Task: estimate the HSE06 result for La2In3Sn (Cm).
Answer: atomic volume 28 Å3/atom

Task: estimate the HISS result for SrPtGe3 (I4mm, No. 107).
Answer: wavenumber of the lowest-lying optical phonon at the Brillouin zone centre (negative if imaginary) 97.30 cm-1

Q: What does PBEsol give for SrPt3Sn2 (P6/mmm, No. 191)?
A: The average DOS within approximately ±0.2 eV of the Fermi level is 0.644 states/eV per atom, the G_Hill is 36.81 GPa, the aggregate Young's modulus Y (VRH) is 99.97 GPa, the elastic stiffness constant C11 is 136.8 GPa, the elastic stiffness constant C12 is 79.52 GPa and the elastic stiffness constant C13 is 110.0 GPa.

Q: What does PBEsol give for Cs3AsO4 (P63, No. 173) (cell parameters taken from Tl3AsO4)?
A: The calculated minimum vertical band gap is 3.227 eV.

Q: What does PET-OMAD-S (machine-learned potential) give for θ-Al2Cu (I4/mcm)?
A: The elastic stiffness constant C44 is 29.25 GPa, the polycrystalline Poisson's ratio ν (Hill average) is 0.344, the vL (polycrystal) is 5.744 km/s, the speed of sound (shear waves, polycrystal) is 2.802 km/s and the elastic-constant Debye temperature TD is 384.7 K.
Measurements on it find a Poisson's ratio of 0.34 and a Debye temperature of 402 K (single crystal, from elastic constants, pulse-echo-overlap elastic constants at 4.2 K).

Task: estimate the BEEF-vdW result for BaLa2Ni (R3m, No. 160).
Answer: atomic volume 38 Å3/atom

Q: What does r2SCAN+rVV10 give for Sn3Zn3Te5Se (Cm, No. 8) (remark: without LO-TO splitting)?
A: The highest Γ-point phonon frequency is 238 cm-1.

Q: What does SevenNet-l3i5 (machine-learned potential) give for Ba3InO (Pm-3m, No. 221)?
A: The atomic volume is 34 Å3/atom.